Calculated properties

At the hybrid DFT (HSE06) level, InCr4NiSe8 (space group F-43m) (remark: doubtful: the run may have ended in a false, metastable or unconverged electronic or spin state) shows a computed E$_{gap}$ of 0.00 eV.

According to DD-r2SCANH, BaIn2O4 (space group R-3m) (on the lattice of BaBi2O4) has a computed E$_{gap}$ of 2.56 eV. Experimentally, unstrained BaIn2O4 (monoclinic, P21/c) has a band gap of 2.8 eV (powder, diffuse reflectance).

According to MS-PBEl, 211 MAX phase Nb$_2$AlC (uniaxial [11$\bar{2}$0] strain of +3.6%, laterally clamped) has a computed E$_{gap}$ of 0.00 eV. In experiments on unstrained Nb2AlC (MAX phase, P63/mmc), the band gap is 0 eV (a metal, no gap).

At the rMGGAC level, ordered In$_{0.5}$Al$_{0.5}$S (space group Cm, no. 8) shows a computed E$_{gap}$ of 0.73 eV.

At the r2SCAN+rVV10 level, Sc$_2$Rh$_4$ZnGe (space group R$\bar{3}$m, no. 166) shows a computed E$_{gap}$ of 0.00 eV.

According to hybrid DFT (HSE06), chromium arsenide (space group I4$_1$md, no. 109) (in the VAs lattice) has a computed E$_{gap}$ of 0.00 eV. When unstrained CrAs (Pnma) is measured, the band gap is 0 eV (a metal, no gap).

At the OFR2 level, Ga$_5$AlP$_2$Sb$_4$ (space group C2, no. 5) (-2.4% equibiaxial strain in (001)) shows a computed E$_{gap}$ of 0.69 eV.

At the DFT (r2SCAN) level, AgInSn (space group C2/m, no. 12) shows a computed E$_{gap}$ of 0.00 eV.

According to PBE0@PBE, BiBr3 (space group P21/c) has a computed E$_{gap}$ of 4.12 eV.

According to DFT (PBEsol), Fe$_6$NiGe (space group P4/mmm, no. 123) has a computed E$_{gap}$ of 0.00 eV.

According to r2SCAN+SOC, InGa$_2$ (space group I4/mmm, no. 139) (+3% equibiaxial strain in (001)) has a computed E$_{gap}$ of 0.00 eV.

According to DFT (r2SCAN), Al2Se3 (space group Pna21) (-1.6% uniaxial strain along [100]) has a computed E$_{gap}$ of 1.60 eV. As measured, unstrained Al2Se3 (wurtzite, P63mc) has a band gap of 3.1 eV (298 K).